DFT results

Crystal  Method  Calculated lowest direct bandgap [eV]  Calculated band gap in the presence of spin-orbit coupling [eV]  Mass density [g cm⁻³]  Signed distance to the hull of all other phases (positive above) [meV per atom]  experiment
m-Li2ZrO3  DFT-HSE06  5.60  5.60  4.20  9  smallest direct gap = 5.5 eV (powder, UV-vis diffuse reflectance), density = 4.15 g/cm³